DFT results

At the DFT (r2SCAN) level, monoclinic La2O4 (#12) shows a ratio of bulk modulus to shear modulus of 2.49, a longitudinal speed of sound of 5.59 km/s, a S-wave velocity VS of 2.86 km/s, a Debye-averaged speed of sound of 3.20 km/s, a ΘD of 385 K and a minimum phonon thermal conductivity of 1.0 W/(m K).
At the DFT (r2SCAN) level, monoclinic Mn2NbP12 (#15) shows a ratio of bulk modulus to shear modulus of 1.19, a longitudinal speed of sound of 8.34 km/s, a S-wave velocity VS of 5.25 km/s, a Debye-averaged speed of sound of 5.78 km/s, a ΘD of 699 K and a minimum phonon thermal conductivity of 1.7 W/(m K).
According to r²SCAN+rVV10, rhombohedral SSe3TaTl3 (#160) has a ratio of bulk modulus to shear modulus of 3.31, a longitudinal speed of sound of 2.23 km/s, a S-wave velocity VS of 1.04 km/s, a Debye-averaged speed of sound of 1.17 km/s, a ΘD of 112 K and a minimum phonon thermal conductivity of 0.25 W/(m K).
According to DFT (r2SCAN), La4NiPt3 (Pmm2) (remark: metallic, and in good metals electrons carry most of the heat) has a ratio of bulk modulus to shear modulus of 3.96, a longitudinal speed of sound of 3.28 km/s, a S-wave velocity VS of 1.43 km/s, a Debye-averaged speed of sound of 1.61 km/s, a ΘD of 164 K and a minimum phonon thermal conductivity of 0.40 W/(m K).
According to DFT (r2SCAN), rhombohedral Co3Cr8NiS16 (#160) has a ratio of bulk modulus to shear modulus of 2.52, a longitudinal speed of sound of 5.90 km/s, a S-wave velocity VS of 3.01 km/s, a Debye-averaged speed of sound of 3.37 km/s, a ΘD of 388 K and a minimum phonon thermal conductivity of 0.99 W/(m K).
At the DFT (r2SCAN) level, orthorhombic MgMnS4Sn (#74) shows a ratio of bulk modulus to shear modulus of 2.52, a longitudinal speed of sound of 5.37 km/s, a S-wave velocity VS of 2.74 km/s, a Debye-averaged speed of sound of 3.07 km/s, a ΘD of 328 K and a minimum phonon thermal conductivity of 0.78 W/(m K).
At the DFT (r2SCAN) level, orthorhombic Al2Cs2O10Si3 (#43) shows a ratio of bulk modulus to shear modulus of 1.32, a longitudinal speed of sound of 4.32 km/s, a S-wave velocity VS of 2.65 km/s, a Debye-averaged speed of sound of 2.93 km/s, a ΘD of 343 K and a minimum phonon thermal conductivity of 0.83 W/(m K).
At the DFT (r2SCAN) level, cubic Ni6Si2Tm3 (#229) (remark: metallic, and in good metals electrons carry most of the heat) shows a ratio of bulk modulus to shear modulus of 1.71, a longitudinal speed of sound of 5.08 km/s, a S-wave velocity VS of 2.91 km/s, a Debye-averaged speed of sound of 3.23 km/s, a ΘD of 394 K and a minimum phonon thermal conductivity of 1.0 W/(m K).
According to DFT (r2SCAN), Zr5NbRu4 (P4/mmm) (remark: metallic, and in good metals electrons carry most of the heat) has a ratio of bulk modulus to shear modulus of 2.20, a longitudinal speed of sound of 5.62 km/s, a S-wave velocity VS of 2.99 km/s, a Debye-averaged speed of sound of 3.34 km/s, a ΘD of 380 K and a minimum phonon thermal conductivity of 0.94 W/(m K).
According to DFT (r2SCAN), orthorhombic LaNiPtY (#38) (remark: metallic, and in good metals electrons carry most of the heat) has a ratio of bulk modulus to shear modulus of 3.41, a longitudinal speed of sound of 3.60 km/s, a S-wave velocity VS of 1.65 km/s, a Debye-averaged speed of sound of 1.86 km/s, a ΘD of 196 K and a minimum phonon thermal conductivity of 0.48 W/(m K).
At the r²SCAN+rVV10 level, hexagonal As2Ba3P4Sr3 (#189) shows a ratio of bulk modulus to shear modulus of 1.81, a longitudinal speed of sound of 4.27 km/s, a S-wave velocity VS of 2.41 km/s, a Debye-averaged speed of sound of 2.68 km/s, a ΘD of 253 K and a minimum phonon thermal conductivity of 0.51 W/(m K).
At the DFT (r2SCAN) level, monoclinic Au3Pd4V2 (#12) (remark: metallic, and in good metals electrons carry most of the heat) shows a ratio of bulk modulus to shear modulus of 2.90, a longitudinal speed of sound of 4.25 km/s, a S-wave velocity VS of 2.06 km/s, a Debye-averaged speed of sound of 2.32 km/s, a ΘD of 276 K and a minimum phonon thermal conductivity of 0.75 W/(m K).
At the DFT (r2SCAN) level, monoclinic manganese tetraphosphide (#9) shows a ratio of bulk modulus to shear modulus of 1.13, a longitudinal speed of sound of 8.74 km/s, a S-wave velocity VS of 5.56 km/s, a Debye-averaged speed of sound of 6.12 km/s, a ΘD of 747 K and a minimum phonon thermal conductivity of 1.9 W/(m K).
At the DFT (r2SCAN) level, orthorhombic Cu2OSe (#63) (remark: metallic, and in good metals electrons carry most of the heat) shows a ratio of bulk modulus to shear modulus of 5.66, a longitudinal speed of sound of 4.25 km/s, a S-wave velocity VS of 1.61 km/s, a Debye-averaged speed of sound of 1.82 km/s, a ΘD of 226 K and a minimum phonon thermal conductivity of 0.72 W/(m K).
According to DFT (r2SCAN), orthorhombic FeP2Ru (#26) (remark: metallic, and in good metals electrons carry most of the heat) has a ratio of bulk modulus to shear modulus of 1.63, a longitudinal speed of sound of 6.92 km/s, a S-wave velocity VS of 4.02 km/s, a Debye-averaged speed of sound of 4.46 km/s, a ΘD of 574 K and a minimum phonon thermal conductivity of 1.6 W/(m K).
At the DFT (r2SCAN) level, SrZn2AlSn (I4mm) (remark: metallic, and in good metals electrons carry most of the heat) shows a ratio of bulk modulus to shear modulus of 1.86, a longitudinal speed of sound of 4.19 km/s, a S-wave velocity VS of 2.34 km/s, a Debye-averaged speed of sound of 2.61 km/s, a ΘD of 275 K and a minimum phonon thermal conductivity of 0.62 W/(m K).
At the r²SCAN+rVV10 level, trigonal MoSe2Te2W (#156) shows a ratio of bulk modulus to shear modulus of 1.34, a longitudinal speed of sound of 3.31 km/s, a S-wave velocity VS of 2.02 km/s, a Debye-averaged speed of sound of 2.23 km/s, a ΘD of 234 K and a minimum phonon thermal conductivity of 0.51 W/(m K).
According to DFT (r2SCAN), orthorhombic Ba2Cu3O5 (#65) has a ratio of bulk modulus to shear modulus of 2.10, a longitudinal speed of sound of 5.33 km/s, a S-wave velocity VS of 2.88 km/s, a Debye-averaged speed of sound of 3.21 km/s, a ΘD of 388 K and a minimum phonon thermal conductivity of 1.0 W/(m K).
According to DFT (r2SCAN), rhombohedral calcium iridate (#148) (remark: metallic, and in good metals electrons carry most of the heat) has a ratio of bulk modulus to shear modulus of 3.34, a longitudinal speed of sound of 5.37 km/s, a S-wave velocity VS of 2.48 km/s, a Debye-averaged speed of sound of 2.80 km/s, a ΘD of 358 K and a minimum phonon thermal conductivity of 1.1 W/(m K). Experiment gives CaIrO3 (Cmcm) a Debye temperature of 433 K (polycrystal, calorimetric, Cp/T against T^2 below 14 K).
According to DFT (r2SCAN), tetragonal HfIrNi2 (#123) (remark: metallic, and in good metals electrons carry most of the heat) has a ratio of bulk modulus to shear modulus of 2.06, a longitudinal speed of sound of 4.97 km/s, a S-wave velocity VS of 2.70 km/s, a Debye-averaged speed of sound of 3.01 km/s, a ΘD of 375 K and a minimum phonon thermal conductivity of 1.0 W/(m K).
According to r²SCAN+U, Ni5VO4(BO3)2 (Pmc21) (remark: metallic, and in good metals electrons carry most of the heat) has a ratio of bulk modulus to shear modulus of 2.35, a longitudinal speed of sound of 7.55 km/s, a S-wave velocity VS of 3.93 km/s, a Debye-averaged speed of sound of 4.40 km/s, a ΘD of 623 K and a minimum phonon thermal conductivity of 1.9 W/(m K).
According to DFT (r2SCAN), CuMnGaS4 (P4122) has a ratio of bulk modulus to shear modulus of 1.99, a longitudinal speed of sound of 5.94 km/s, a S-wave velocity VS of 3.26 km/s, a Debye-averaged speed of sound of 3.64 km/s, a ΘD of 418 K and a minimum phonon thermal conductivity of 1.0 W/(m K).
According to DFT (r2SCAN), orthorhombic In2Sn2Sr3 (#71) (remark: metallic, and in good metals electrons carry most of the heat) has a ratio of bulk modulus to shear modulus of 1.53, a longitudinal speed of sound of 3.67 km/s, a S-wave velocity VS of 2.17 km/s, a Debye-averaged speed of sound of 2.40 km/s, a ΘD of 221 K and a minimum phonon thermal conductivity of 0.42 W/(m K).
At the DFT (r2SCAN) level, tetragonal Al8CuSc2 (#123) (remark: metallic, and in good metals electrons carry most of the heat) shows a ratio of bulk modulus to shear modulus of 1.56, a longitudinal speed of sound of 7.26 km/s, a S-wave velocity VS of 4.27 km/s, a Debye-averaged speed of sound of 4.73 km/s, a ΘD of 551 K and a minimum phonon thermal conductivity of 1.3 W/(m K).
According to DFT (r2SCAN), orthorhombic Rh5Zn6 (#71) (remark: metallic, and in good metals electrons carry most of the heat) has a ratio of bulk modulus to shear modulus of 2.66, a longitudinal speed of sound of 5.03 km/s, a S-wave velocity VS of 2.52 km/s, a Debye-averaged speed of sound of 2.82 km/s, a ΘD of 348 K and a minimum phonon thermal conductivity of 0.96 W/(m K).
According to r²SCAN+U, trigonal Mn11O21Ta4 (#165) has a ratio of bulk modulus to shear modulus of 3.01, a longitudinal speed of sound of 5.85 km/s, a S-wave velocity VS of 2.81 km/s, a Debye-averaged speed of sound of 3.16 km/s, a ΘD of 413 K and a minimum phonon thermal conductivity of 1.2 W/(m K).
According to DFT (r2SCAN), ScSeS (C2/m) has a ratio of bulk modulus to shear modulus of 1.68, a longitudinal speed of sound of 4.68 km/s, a S-wave velocity VS of 2.69 km/s, a Debye-averaged speed of sound of 2.99 km/s, a ΘD of 315 K and a minimum phonon thermal conductivity of 0.70 W/(m K).
According to DFT (r2SCAN), tetragonal AsCu4P3Sr2 (#115) (remark: metallic, and in good metals electrons carry most of the heat) has a ratio of bulk modulus to shear modulus of 2.06, a longitudinal speed of sound of 5.10 km/s, a S-wave velocity VS of 2.77 km/s, a Debye-averaged speed of sound of 3.09 km/s, a ΘD of 357 K and a minimum phonon thermal conductivity of 0.89 W/(m K).
At the DFT (r2SCAN) level, orthorhombic Pd3Rh2Y (#65) (remark: metallic, and in good metals electrons carry most of the heat) shows a ratio of bulk modulus to shear modulus of 2.46, a longitudinal speed of sound of 5.16 km/s, a S-wave velocity VS of 2.65 km/s, a Debye-averaged speed of sound of 2.97 km/s, a ΘD of 343 K and a minimum phonon thermal conductivity of 0.87 W/(m K).
At the r²SCAN+U level, monoclinic F11Fe6O (#8) shows a ratio of bulk modulus to shear modulus of 3.11, a longitudinal speed of sound of 6.15 km/s, a S-wave velocity VS of 2.92 km/s, a Debye-averaged speed of sound of 3.29 km/s, a ΘD of 427 K and a minimum phonon thermal conductivity of 1.3 W/(m K).
At the DFT (r2SCAN) level, tetragonal PtRuY2 (#123) (remark: metallic, and in good metals electrons carry most of the heat) shows a ratio of bulk modulus to shear modulus of 2.61, a longitudinal speed of sound of 4.36 km/s, a S-wave velocity VS of 2.20 km/s, a Debye-averaged speed of sound of 2.46 km/s, a ΘD of 269 K and a minimum phonon thermal conductivity of 0.66 W/(m K).
At the DFT (r2SCAN) level, hexagonal niobium monocarbide (#194) (remark: metallic, and in good metals electrons carry most of the heat) shows a ratio of bulk modulus to shear modulus of 1.78, a longitudinal speed of sound of 8.38 km/s, a S-wave velocity VS of 4.75 km/s, a Debye-averaged speed of sound of 5.28 km/s, a ΘD of 702 K and a minimum phonon thermal conductivity of 2.0 W/(m K). As measured, NbC (NaCl type, Fm-3m) has a Debye temperature of 740 K (from elastic constants).